First-principles data

We ran GFN1-xTB (tight binding) on rock-salt PbSe (space group Fm-3m) (at 1.5 GPa) and found that its V/N is 25.6 Å^3/atom. As measured, PbSe (Fm-3m) at ambient pressure has a volume of 28.71 Å³/atom (diffraction).
When MgFBr (space group P6_3/mmc, #194) is calculated with CHGNet 0.3.0 (machine-learned potential), the V/N is 23.2 Å^3/atom.
When MnBC (space group P-6m2, #187) is calculated with MACE-MPA-0 (machine-learned potential), the V/N is 8.1 Å^3/atom.
When InGaS3 (space group R32, #155) (+0.8% biaxial strain in the (0001) plane) is calculated with SevenNet-l3i5 (machine-learned potential), the V/N is 21.1 Å^3/atom.
We ran SCAN on TiCoAgAl (space group P4mm, #99) and found that its V/N is 14.0 Å^3/atom.
When ordered Cd0.75Mg0.25Se (space group R-3m, #166) is calculated with DFT-PBEsol, the V/N is 21.8 Å^3/atom.
When TaVN2 (space group P-6, #174) is calculated with MACE-MPA-0 (machine-learned potential), the V/N is 10.0 Å^3/atom.
When PbRuP2 (space group R3m, #160) (at 6 GPa) is calculated with DFT-PBEsol, the V/N is 20.5 Å^3/atom.
When ordered W0.75Mo0.25Se2 (space group Pmm2, #25) (+3.6% uniaxial strain along [010]) is calculated with GFN1-xTB (tight binding), the V/N is 19.7 Å^3/atom.
We ran vdW-DF on Y4BiAsO4 (space group C2/m, #12) (-3% uniaxial strain along [010]) and found that its V/N is 20.0 Å^3/atom.
When CdCrTe2 (space group Cm) is calculated with DFT-PBEsol (remark: not the ground state), the V/N is 31.2 Å^3/atom.
When InGaNAs (space group R3m, #160) is calculated with DFT (LDA), the V/N is 18.4 Å^3/atom.